Simulation summary

(11-20) MgCdSeTe surface (R3m, no. 160), d_slab = 11.0 Å; DFT-LDA; calculated smallest direct gap: 1.573 eV
Mo2SeTe3 (C2/m, no. 12), two-dimensional crystal, 1-layer slab; HSE06 hybrid DFT; calculated band gap: 1.6 eV
(0001) cobalt metal surface (P6/mmm, no. 191), d_slab = 6.4 Å; DFT (PBEsol); calculated band gap: 0.0 eV [measured: bulk Co (P63/mmc): band gap 0 eV (a metal, no gap)]
tungsten(IV) oxide (P2_1/c, no. 14); DFT (PBEsol); calculated band gap: 0.0 eV